compound & symmetry & case & functional & remark & calculated smallest valence-to-conduction band gap at the same k-point [eV] & experimental value \\
\hline
GaAl2As3 & - & (100) film, about 8 Å thick ({110} on the underlying cubic axes), with Sb for the outermost As & r²SCAN & - & 1.186 & - \\
AsGa & - & - & SCAN & - & 0.261 & band gap = 1.4 eV (300 K) \\
ordered W$_{0.5}$Mo$_{0.5}$Se$_{2}$ & Pmma, orthorhombic & two-dimensional (2D) nanosheet, 2 layers & PBE+D3(BJ) & - & 1.309 & bulk W0.5Mo0.5Se2 (alloy, P63/mmc): smallest direct gap = 1.56 eV (optical absorption at room temperature) \\
ordered SnS$_{1.25}$Se$_{0.75}$ & Pm, monoclinic & two-dimensional (2D) nanosheet, 1 layer & HSE & - & 1.768 & bulk SnS1.25Se0.75 (alloy, P-3m1): optical gap = 1.71 eV (300 K, piezoreflectance) \\
AgBiCl$_{2}$O & Cmcm, orthorhombic & two-dimensional (2D) nanosheet, 2 layers & HSE06@PBE & doubtful: the cells may differ in a second way, such as a distortion that only some of them made, so their differences needn't come from the stated change & 2.633 & - \\
beta-Cu$_{2}$HgI$_{4}$ & I$\bar{4}$2m, tetragonal & - & HSE & - & 1.700 & Cu2HgI4 (I-42m): band gap = 1.96 eV (film, optical measurement) \\
AgBr$_{4}$Sc & P2/m, monoclinic & - & DFT-LDA & - & 1.235 & - \\
PtSiZr & F$\bar{4}$3m, cubic & - & GLLB-SC & - & 2.380 & - \\
SeTeW & Pnma, orthorhombic & two-dimensional (2D) nanosheet, 1 layer & DFT-LDA & - & 1.390 & - \\
Al5P3N2 & R3m & (11-20) surface, 5.4 Å film & GGA-PBEsol & - & 0.611 & - \\
AlInO$_{3}$ & R3c, rhombohedral & (11$\bar{2}$0) slab, 10.3 Å film & HSE & - & 3.389 & - \\
CaPbTe2 & - & (11-20) film, about 9 Å thick ({110} on the underlying cubic axes) & DFT-LDA & - & 1.690 & - \\
O$_{2}$SrZr & R3m, rhombohedral & - & HSE & - & 1.158 & - \\
O$_{2}$Zr & P4$_{2}$/nmc, tetragonal & (100) slab, 9.1 Å film & HSE & - & 4.508 & O2Zr (tetragonal, P42/nmc): smallest direct gap = 5.87 eV (film, nanostructure, 5 nm layers in Al2O3 nanolaminate, Al2O3 absorption subtracted, optical transmission and reflection) \\
AlSb & - & - & HSE & - & 2.041 & smallest direct gap = 2.32 eV \\
Ga$_{2}$NP & Pmn2$_{1}$, orthorhombic & - & HSE & - & 0.332 & - \\
PbGeO2 & Pc & - & HSE06@PBE & - & 3.174 & - \\
ordered Al$_{0.25}$In$_{0.75}$Se & P1, triclinic & two-dimensional (2D) nanosheet, 2 layers & r²SCAN+D3(BJ) & - & 2.055 & - \\
anatase HfO2 & I41/amd & (001) surface, 5.2 Å film & HSE06@PBE & - & 5.559 & bulk HfO2 (monoclinic, P21/c): smallest direct gap = 5.61 eV (powder, 300 K, diffuse reflectance) \\
alpha-OSn & P4/nmm, tetragonal & two-dimensional (2D) nanosheet, 2 layers & DFT-LDA & - & 2.096 & bulk OSn (P4/nmm): smallest direct gap = 2.27 eV \\
bridgmanite (MgSiO3) & Pnma & (001) surface, 7.1 Å film & HSE06@PBE & - & 5.303 & bulk MgSiO3 (enstatite, Pbca): band gap = 8.8 eV (300 K, normal-incidence specular reflectance) \\
alpha-AlLiO$_{2}$ & R$\bar{3}$m, rhombohedral & (11$\bar{2}$0) slab, 5.6 Å film & PBE0@PBE & - & 5.879 & - \\
As$_{2}$In$_{3}$P & Imm2, orthorhombic & (100) slab, 4.3 Å film & GGA-PBE & - & 1.704 & bulk As2In3P (alloy, F-43m): band gap = 0.7 eV (0 K, transmission edge and photoluminescence) \\
diamond (C) & - & (110) slab, 3.8 Å film, hydrogen-capped & HSE06@PBE & - & 3.585 & bulk C (diamond, Fd-3m): smallest direct gap = 7.3 eV (Γ25'v to Γ15c) \\
MoSeTe & P6$_{3}$mc, hexagonal & - & DFT-LDA & - & 1.236 & - \\
Ge$_{2}$SnTe$_{3}$ & Cm, monoclinic & - & GGA-PBE & - & 0.400 & - \\
β-GaS & P6$_{3}$/mmc, hexagonal & - & rev-vdW-DF2 & - & 1.481 & smallest direct gap = 2.8 eV (298 K, approximate one-photon absorption edge) \\
ordered CdSe$_{0.5}$Te$_{0.5}$ & R3m, rhombohedral & (11$\bar{2}$0) slab, 6.7 Å film & HSE06@PBE & - & 2.165 & - \\
In2GaAl2As5 & R3m & (11-20) surface, 6.2 Å film & r²SCAN+rVV10 & - & 0.851 & - \\
RbNaF2 & P4/mmm & - & LAK & - & 5.463 & - \\
ordered InAs$_{0.5}$Sb$_{0.5}$ & P3m1, trigonal & (11$\bar{2}$0) slab, 6.8 Å film & GGA-PBE & - & 1.045 & InAs0.5Sb0.5 (alloy, zinc blende, F-43m): band gap = 0.11 eV (film, 5 K, magneto-infrared transmission) \\
clausthalite (PbSe) & - & (001) slab, 9.2 Å film & WC & - & 0.785 & bulk PbSe (rocksalt, Fm-3m): smallest direct gap = 0.29 eV (300 K, direct) \\